First-principles data

Task: estimate the PET-OMat-S (machine-learned potential) result for Ba4Mg2AgAuSn4 (space group Imm2, orthorhombic) (remark: without LO-TO splitting).
Answer: highest zone-center phonon 248 cm⁻¹

Task: estimate the r²SCAN result for CoPdNi4 (space group Cmmm, orthorhombic) (+1.5% (001) biaxial strain) (remark: without LO-TO splitting).
Answer: highest zone-center phonon 273 cm⁻¹

Task: estimate the HSE06 result for InN (indium nitride) (space group P-6m2, hexagonal) (remark: without LO-TO splitting).
Answer: highest zone-center phonon 307 cm⁻¹
Measurements on InN (F-43m) find a highest zone-centre phonon of 457 cm⁻¹ (film, Raman scattering).

Q: What does r²SCAN give for CuInSe2 (copper indium diselenide) (space group P-4m2, tetragonal) (remark: without LO-TO splitting)?
A: The highest zone-center phonon is 208 cm⁻¹.
Experiment gives CuInSe2 (I-42d) a highest zone-centre phonon of 212 cm⁻¹ (unpolarised far-infrared reflectivity).

Q: What does PBEsol give for MgSiO3 (space group R3c) (at 4.5 GPa) (remark: without LO-TO splitting)?
A: The highest zone-center phonon is 855 cm⁻¹.
Experiment gives MgSiO3 (R-3) at ambient pressure a highest zone-centre phonon of 802 cm⁻¹ (powder, 293 K, Raman spectroscopy).

Q: What does PBEsol give for Cu4Zr2Se3S3 (space group Cm) (-3% biaxial strain in the (001) plane) (remark: without LO-TO splitting)?
A: The highest zone-center phonon is 356 cm⁻¹.

Task: estimate the r²SCAN result for Ti3TaGa2N2 (space group P3m1) (remark: without LO-TO splitting).
Answer: highest zone-center phonon 595 cm⁻¹

Q: What does EAM (force field) give for PtAu3 (space group P4/mmm, tetragonal) (remark: without LO-TO splitting)?
A: The highest zone-center phonon is 129 cm⁻¹.

Task: estimate the rev-vdW-DF2 result for SnGeO2 (space group P4/nmm) (remark: without LO-TO splitting).
Answer: highest zone-center phonon 662 cm⁻¹

Q: What does PBEsol give for TiMoGe2Si2 (space group Amm2, orthorhombic) (uniaxially strained by +1% along [001]) (remark: without LO-TO splitting)?
A: The highest zone-center phonon is 338 cm⁻¹.

Q: What does MACE-MPA-0 (machine-learned potential) give for ScAsTe (space group P4/nmm, tetragonal) (remark: without LO-TO splitting)?
A: The highest zone-center phonon is 210 cm⁻¹.

Q: What does HSEsol give for ZnNi2In (space group P4/mmm) (remark: without LO-TO splitting)?
A: The highest zone-center phonon is 245 cm⁻¹.